Computed values

formula; space group; system; experiment; method; mean atomic volume [Å^3/atom]
Cr7KO12; R-3, No. 148; -; -; r²SCAN; 9.8
Al3Zr5; I4/mcm, No. 140; -; -; GGA-PBEsol; 20.0
NiAl8Ge; P4/mmm; -; -; r²SCAN; 15.3
Mg2NiGa; P63/mmc; no spin; -; r²SCAN; 16.5
Al5C3N; P6_3/mmc, No. 194; -; Al5C3N (P63mc): volume 11.22 Å³/atom (diffraction); HSE06; 11.1
Al2GaC; P3m1, No. 156; -; -; r²SCAN; 15.1
CoFe3S4; P-42m; -; -; r²SCAN; 19.1
Fr2Si4O9; P-1; -; -; r²SCAN; 18.8
AgInS2; Fd-3m; -; AgInS2 (R-3m): volume 19.76 Å³/atom (diffraction); HSE06; 20.0
RbLaSiO4; P212121; -; -; r²SCAN; 14.5
ordered Hg0.5Cd0.5S; I-42d, No. 122; -; -; r²SCAN+rVV10; 25.3
ReTiC2; P6_3/mmc, No. 194; -; -; GGA-PBEsol; 9.8
Sc2SiS; R-3m; -; -; r²SCAN; 19.2
TiPbTeO6; Pna2_1, No. 33; -; -; r²SCAN; 12.7
BaHfTe3; Pnma; -; -; r²SCAN+rVV10; 33.3
Bi2SiTeO8; P-1, No. 2; -; -; r²SCAN+rVV10; 11.6